Crystal, Space group, System, Theory, Remark, Result, expt.
V₅B₂Pb, I4/mcm, -, LDA (VWN), -, electronic density of states near the Fermi level (within about 0.4 eV) 0.649 states/eV per atom, -
HfZrMo₄ intermetallic, F4̄3m, "point defect Mo_Hf⁰, periodic cell with 24 atoms", LDA (VWN), -, electronic density of states near the Fermi level (within about 0.4 eV) 0.698 states/eV per atom, -
titanium molybdenum nitride TiMoN₂, Pmm2, -, LDA, -, electronic density of states near the Fermi level (within about 0.4 eV) 0.150 states/eV per atom, -
Nb₆BC₃, C2, -, r²SCAN, -, electronic density of states near the Fermi level (within about 0.4 eV) 0.384 states/eV per atom, -
1T-CrTe₂, -, "point defect Se_Te, on 1 of 18 sublattice sites", rev-vdW-DF2, -, electronic density of states near the Fermi level (within about 0.4 eV) 0.496 states/eV per atom; spin polarisation near the Fermi level 44.43 %; net spin magnetic moment per cell 21.72 μ_B; highest spin moment of any atom 2.664 μ_B, -
WC-type VN, -, "point defect C_N, 12.5% C doping", GGA-PBE, doubtful, electronic density of states near the Fermi level (within about 0.4 eV) 0.349 states/eV per atom, -
Si₆GeC₃Sn₂, Cm, -, GGA-PBE, doubtful, electronic density of states near the Fermi level (within about 0.4 eV) 0.108 states/eV per atom, -
L10 CoNi, P4/mmm, -, GGA-PBEsol, -, electronic density of states near the Fermi level (within about 0.4 eV) 1.172 states/eV per atom; spin polarisation near the Fermi level -69.94 %; highest spin moment of any atom 1.650 μ_B, "CoNi (alloy, Fm-3m): ordered moment 1.8 μB (for Co, neutron diffuse scattering)"
tin germanide SnGe, P3̄m1, "point defect P_Ge (next to 1 Ge and 3 Sn), 25% P doping", r²SCAN, -, electronic density of states near the Fermi level (within about 0.4 eV) 0.190 states/eV per atom, -
CSi₇, P4̄m2, "point defect B_Si (site 2 of 4), on 1 of 28 sublattice sites", PW91, -, electronic density of states near the Fermi level (within about 0.4 eV) 0.116 states/eV per atom, -
niobium molybdenum selenide NbMoSe₄, Pmma, -, rSCAN, doubtful, electronic density of states near the Fermi level (within about 0.4 eV) 0.475 states/eV per atom, -
zirconium titanium platinum telluride ZrTiPt₂Te₈, P2/m, "point defect Bi_Te (site 2 of 4), 12.5% Bi doping", rSCAN, -, electronic density of states near the Fermi level (within about 0.4 eV) 0.454 states/eV per atom, -